First-principles data

According to DFT-r2SCAN, Mn1 Pt1 (space group P4/mmm, No. 123) has a spin moment of Mn of 4.05 μB. As measured, it has an ordered moment of 4.3 μB (powder, for Mn, 295 K, neutron diffraction). According to LC-ωPBE, rocksalt SmTe (space group Fm3̄m, No. 225) (4f electrons treated as valence, r2SCAN+U geometry) has a calculated least direct gap of 5.90 eV. Experimentally, SmTe (Fm-3m) has a band gap of 0.65 eV. According to MS2, C15 ZrV₂ has a spin moment of V of 0.55 μB. At the r2SCANh level, scheelite-type BaMoO₄ shows a lattice constant a of 5.608 Å and a lattice constant c of 12.728 Å. Experiment gives BaMoO4 (I41/a) a = 5.572, c = 12.8 Å (tetragonal, ball-milled 5 h at 500 rpm, 24 nm crystallites, powder XRD). At the BEEF-vdW level, terbium iron garnet (Tb₃Fe₅O₁₂) shows an isotropic shear modulus of 66.7 GPa, an isotropic Young's modulus of 173 GPa, an isotropic Poisson's ratio of 0.300, an elastic constant C11 of 233 GPa, an elastic constant C12 of 99.5 GPa and an elastic constant C13 of 99.5 GPa. At the LAK level, Ho1 Mn1 O3 (space group P6₃cm, No. 185) shows a lattice constant a of 6.150 Å and a lattice constant c of 11.508 Å. Measurements on it find a = 6.14, c = 11.415 Å (polycrystal, X-ray diffraction). At the revPBE level, Nb1 Se3 (space group P2₁/m, No. 11) (remark: it relaxed far from the starting structure) shows a magnetic moment of 0.00 μB/atom. At the HSE06+D3 level, CsTa3O6(SeO3)2 (space group P-3m1) shows a calculated least direct gap of 4.25 eV. At the revPBE+D3 level, antifluorite Be₂B shows a volume of 7.4 Å³/atom. In the lab, Be2B (Fm-3m) shows a volume of 8.49 Å³/atom (diffraction). At the vdW-DF-cx level, As1 Ce1 Rh1 (space group Pnma, No. 62) shows a formation energy of -1.12 eV/atom. At the vdW-DF2 level, antifluorite Na₂O shows a volume of 14.6 Å³/atom. In experiments on Na2O (Fm-3m), the volume is 14.25 Å³/atom (diffraction). At the DFT-r2SCAN level, calcite-type GaBO₃ shows a cohesive energy of 5.85 eV per atom. According to vdW-DF2, tetradymite-type Sb₂Te₂Se (space group R3̄m, No. 166) has a lattice constant a of 4.414 Å and a lattice constant c of 32.070 Å. Experiment gives it a = 4.188, c = 29.937 Å (302 K, diffraction). According to optB88-vdW, h-LuMnO₃ (space group P6₃cm, No. 185) has a spin moment of Mn of 3.04 μB. Experiment gives it an ordered moment of 3.7 μB (hexagonal, for Mn, 4.2 K). At the PBE+D3 level, L21 Pd₂ZrSn shows a volume of 17.6 Å³/atom. At the PBE0 level, K2CrO4 (space group Pnma) shows a volume of 17.1 Å³/atom. When it is measured, the volume is 16.84 Å³/atom (diffraction).